Al2H3P3O9 (P63/m): theory against experiment

Lattice constant c. Calculations give 7.192 Å with PBE. Experiment gives 7.086 Å (293 K, diffraction) and 7.124 Å (291 K, diffraction).

Volume. Calculations give 10.89 Å³/atom with r2SCAN+rVV10, 11.78 Å³/atom with MACE-MPA-0 (machine-learned potential), 11.85 Å³/atom with PBE and 11.23 Å³/atom with r2SCAN. Measurements give 11.26 Å³/atom (291 K, diffraction) and 11.14 Å³/atom (293 K, diffraction).

Lattice constant a. Calculations give 8.042 Å with PBE. Measurements give 7.876 Å (291 K, diffraction) and 7.858 Å (293 K, diffraction).